Computed values

Formula & Space group & System & Method & Result & observed \\
\hline
spinel trinickel tetrasulfide & - & - & DFT-r2SCAN & unit-cell parameter a 9.420 Å & a = 9.48 Å \\
LaVI5O16 & P2_1/c, #14 & - & DFT-HSE06 & average volume per atom 15.7 A^3/atom & volume = 15.52 Å³/atom (293 K, diffraction) \\
CoPS3 (cobalt phosphorus trisulfide) & C2/m, #12 & - & DFT-r2SCAN & formation energy per atom -0.37 eV atom⁻¹ & - \\
AlB2-type tantalum diboride & - & - & revPBE & bulk modulus K 296 GPa & bulk modulus = 336.3 GPa (AlB2-type hexagonal, powder, equation of state from high-pressure X-ray diffraction) \\
Ti2CS & P63/mmc & - & r2SCAN+rVV10 & stiffness matrix element C33 384 GPa; stiffness matrix element C44 169 GPa; stiffness matrix element C66 127 GPa & - \\
LiSrAl3N4 (strontium lithium nitridoaluminate) & P-1, #2 & - & DFT-r2SCAN & unit-cell parameter a 5.837 Å; lattice parameter c 9.913 Å; lattice angle α 83.69 degrees; interaxial angle β 76.84 degrees; interaxial angle gamma 79.61 degrees & - \\
antifluorite potassium selenide & - & - & MS2 & formation energy per atom -1.18 eV atom⁻¹ & formation enthalpy = -394 kJ/mol (298 K, thermochemical tables) \\
ZrSe3 (zirconium triselenide) & P2_1/m, #11 & r2SCAN+rVV10 optimized structure & HSE06 with spin-orbit coupling & computed direct band gap 1.31 eV & - \\